DFT results

DFT-PBEsol predicts that layered hexagonal aluminium nitride [P63/mmc] (+2.4% uniaxial strain along [0001]) has a theoretical direct band gap of 3.022 eV. Experimentally, AlN (F-43m) has a smallest direct gap of 5.93 eV (film, spectroscopic ellipsometry).
SevenNet-0 (machine-learned potential) predicts that Ga2InScO6 [R3] has an isotropic shear modulus μ (Hill approximation) of 62.63 GPa, a Hill-averaged Young's modulus of 166.4 GPa, a single-crystal elastic constant C11 of 286.6 GPa, a single-crystal elastic constant C12 of 148.1 GPa, a single-crystal elastic constant C13 of 99.42 GPa and a single-crystal elastic constant C33 of 214.9 GPa.
DFT-PBEsol predicts that ordered Na2MgSe0.5S1.5 [Fmm2] (+1.5% uniaxial strain along [010]) has a volume of 25 Å³ per atom.
DFT-PBE gives zinc-blende lead(II) telluride an energy relative to the rock-salt phase of 189.6 meV per atom.
DFT-PBE predicts that ordered Hf0.75Zr0.25O2 [P-43m] has a static dielectric constant κ of 38.
DFT-PBE gives Li7SbO6 [R3] (remark: doubtful: it includes the strain energy of another functional's geometry) a formation energy per atom of -1.8 eV atom⁻¹.
DFT-PBE predicts that NaGe3P3 [Pmc21] (-1% biaxial strain in the (001) plane) has a maximum first-shell P–neighbour separation r_max of 2.419 Å and an out-of-plane strain normal to (001) of 0.849 %.
DFT-PBEsol gives a sheet of BiSbTe3 (+0.75% uniaxial strain in its plane, at right angles to a shortest lattice vector) an a-axis lattice constant of 4.269 Å, a b-axis lattice constant of 7.494 Å, a mean nearest-neighbour (NN) spacing of 3.020 Å, a thickness d from the bottommost to the topmost atom of 7.436 Å, a minimum first-shell distance around Te of 2.958 Å and a maximum first-shell Te–neighbour separation r_max of 3.202 Å.
DFT-PBEsol gives Ge5C7 [Cm] (at 2 GPa) a volume of 12 Å³ per atom.
DFT-PBEsol predicts that hexagonal perovskite rubidium nickel trichloride (-3% biaxial strain in the (0001) plane, other dimensions held) has a lowest optical-branch frequency at the BZ center (negative for an imaginary mode) of 48.88 cm-1.
DFT-PBE predicts that SnBaN3 [Pm-3m] (at 6 GPa) has an a-axis lattice constant of 4.223 Å, a density of 6.573 g/cm3, a mean nearest-neighbour (NN) spacing of 2.286 Å, a minimum first-shell distance around N of 2.111 Å, a maximum first-shell N–neighbour separation r_max of 2.111 Å and a volumetric change of -4.932 %.
LAK predicts that ordered GaTa0.5Nb0.5N2 [P3m1] (P3m1 order with 10% unlike pairs) has a mean density of states in a window of roughly ±0.4 eV centred on E_F of 0.151 states/eV per atom.
WC predicts that Mo2WNb [P2/m] (+2% biaxial strain in the (001) plane, other dimensions held) has a mean density of states in a window of roughly ±0.2 eV centred on E_F of 0.485 states/eV per atom and a ⟨v_F⟩ of 6.867 10⁵ m/s.
DFT-PBE gives Hf2Ta [P-3m1] (at 1 GPa) a theoretical band gap of 0.0 eV.
PW91 predicts that CdScGe [P63mc] has a mean density of states in a window of roughly ±0.2 eV centred on E_F of 0.426 states/eV per atom.
DFT (LDA) predicts that Cr4MgO8 [F-43m] has a largest atomic spin magnetic moment of 2.629 μ_B.
DFT-PBEsol gives rock-salt zirconium mononitride an a-axis lattice constant of 4.544 Å, a density of 7.450 g/cm3, a mean nearest-neighbour (NN) spacing of 2.272 Å, a minimum first-shell distance around Zr of 2.272 Å and a maximum first-shell Zr–neighbour separation r_max of 2.272 Å. Experiment gives it a = 4.577 Å (fcc) and a density of 7.349 g/cm³ (NaCl type, X-ray density).
PBE+D3(BJ) gives SnAl [P-6m2] a mean density of states in a window of roughly ±0.2 eV centred on E_F of 0.395 states/eV per atom.
DFT-PBE gives a sheet of InOCl (indium oxide chloride) (-1.2% biaxial strain in its plane) a valence band maximum below the vacuum level of 7.7 eV.
vdW-DF-cx predicts that HfZr3O8 [Amm2] (-3% biaxial strain in the (001) plane) has a CBM effective mass of 0.92 m_0.
DFT-PBEsol predicts that Sn6Ni3Co3Mg [Cmm2] (+1.6% biaxial strain in the (001) plane) has a volume of 16 Å³ per atom.
DFT-PBE predicts that Nb3HfO8 [Pmmm] has a mean density of states in a window of roughly ±0.4 eV centred on E_F of 0.447 states/eV per atom.
DFT-PBEsol gives YSc2InN4 [Pmmm] (+2% biaxial strain in the (100) plane) a CBM effective mass of 0.27 m_0.
DFT-PBE gives Ni4Pt3RuSi8 [Pm] a volume of 14 Å³ per atom.